First-principles data

According to r2SCAN meta-GGA, RhIrB2 (100) [#51] has a DFT-r2SCAN H2O adsorption energy of -0.53 eV.
According to r2SCAN meta-GGA, Pd2CuAg [#123] has a shear modulus G of 40 GPa and a Young's modulus of 110 GPa.
At the r2SCAN meta-GGA level, FeCoSi2 [P21] shows a mean atomic volume of 10.7 Å3/atom.
According to r2SCAN+rVV10, PbZn(BO3)2 (11-4) [#13] (remark: about 0.4 eV less on a face of like energy) has an ionisation potential from a semi-local functional of 7.48 eV and a CBM depth below vacuum (semi-local functional) of 5.96 eV.
According to r2SCAN meta-GGA, Tb4Al13 [Im-3m] (remark: 4f moments left out) has a magnetic moment of 0.00 Bohr magnetons per atom.
At the r2SCAN meta-GGA level, CsHfAsSe [#11] shows a density ρ of 6.69 g/cm^3, a formation energy with respect to competing phases of 86 meV atom⁻¹ and a cohesive energy of the solid of 4.35 eV atom⁻¹.
At the r2SCAN meta-GGA level, Be27PoS26 (11-20) [#156] shows a γ_surf of 0.62 J/m2.
At the HSE06 hybrid DFT level, Mg2TeS [#115] shows a calculated minimum direct energy gap of 2.60 eV, a density ρ of 3.11 g/cm^3 and a formation energy with respect to competing phases of 65 meV atom⁻¹.
According to r2SCAN meta-GGA, BaMg2N2 [P-3m1] has a formation enthalpy of -0.75 eV atom⁻¹.
At the r2SCAN+rVV10 level, Au [#194] shows an incompressibility of 117 GPa. Experimentally, Au (fcc, Fm-3m) has a bulk modulus of 167 GPa (commercial purity).
According to r2SCAN+rVV10, La5ON4 [I4/m] has a magnetic moment of 0.00 Bohr magnetons per atom.
According to DFT (PBEsol), BaPdZn [#129] has a formation enthalpy of -0.44 eV atom⁻¹.
According to r2SCAN+U+rVV10, CuSiO3 [#12] has a shear modulus G of 22 GPa and a Young's modulus of 55 GPa.
According to r2SCAN meta-GGA, RbTa8C4Se8 [P3m1] has a density ρ of 8.19 g/cm^3, a formation energy with respect to competing phases of 11 meV atom⁻¹, a cohesive energy of the solid of 6.43 eV atom⁻¹ and a N(E_F) of 0.26 per eV per atom.
According to r2SCAN meta-GGA, CaTiN2 [Pmmn] has a shear modulus G of 59 GPa and a Young's modulus of 153 GPa.
At the r2SCAN meta-GGA level, MgHfZr4N6 [#164] shows a formation enthalpy of -1.82 eV atom⁻¹.
At the r2SCAN meta-GGA level, Ni2RuWRe2O11F [#2] shows a lowest energy among non-FM spin configurations, referenced to FM of -17 meV per magnetic atom.
According to r2SCAN meta-GGA, B13C3N12 [P-3m1] has a shear modulus G of 89 GPa and a Young's modulus of 218 GPa.
At the r2SCAN+rVV10 level, Ba2ZrO4 [#62] shows a mean atomic volume of 19.1 Å3/atom. When Ba2ZrO4 (I4/mmm) is measured, the volume is 17.16 Å³/atom (diffraction).
According to DFT-LDA, Hf3ZrO6 [#35] has a magnetic moment of 0.00 Bohr magnetons per atom.
According to r2SCANh, HgGaO2 [#10] has a magnetic moment of 0.00 Bohr magnetons per atom.
At the r2SCAN+rVV10 level, LiMg2InO4 [#123] shows a formation enthalpy of -2.44 eV atom⁻¹.
At the r2SCAN meta-GGA level, ZrTiSi (112) [#139] shows a γ_surf of 1.91 J/m2.
At the r2SCAN meta-GGA level, Ti4PdZnGa10 [#47] shows a density ρ of 7.19 g/cm^3, a formation energy with respect to competing phases of 38 meV atom⁻¹, a cohesive energy of the solid of 3.72 eV atom⁻¹ and a N(E_F) of 0.35 per eV per atom.
According to r2SCAN meta-GGA, Sc2Hf3ZrC3N3 [#51] has a shear modulus G of 190 GPa and a Young's modulus of 450 GPa.
At the r2SCAN meta-GGA level, BeSi3As2 [#119] shows a formation enthalpy of -0.18 eV atom⁻¹.
At the r2SCAN meta-GGA level, CsCu5AuP2 [#123] shows a mean atomic volume of 18.9 Å3/atom.
At the r2SCAN meta-GGA level, Pt4Al [#87] (remark: the magnetic order is undecided) shows a largest atomic magnetic moment of 0.08 μ_B, a μ_0M_s of 0.05 T, an unsigned degree of spin polarisation at E_F of 25 % and a lowest energy among non-FM spin configurations, referenced to FM of 0.0 meV per magnetic atom.
According to r2SCAN, Reuss's bound at 300 K, LaF3 [#62] has a B_R (300 K, r2SCAN) of 94.4 GPa. Experimentally, LaF3 (P-3c1) has a bulk modulus of 100 GPa.
According to r2SCAN meta-GGA, Ta2W2C3N [#35] has a formation enthalpy of -0.47 eV atom⁻¹.
At the r2SCAN+rVV10 level, KH2S3 [P-1] shows a mean atomic volume of 20.6 Å3/atom.
According to r2SCAN meta-GGA, B2 ZrCo (110) has a WF of 3.91 eV.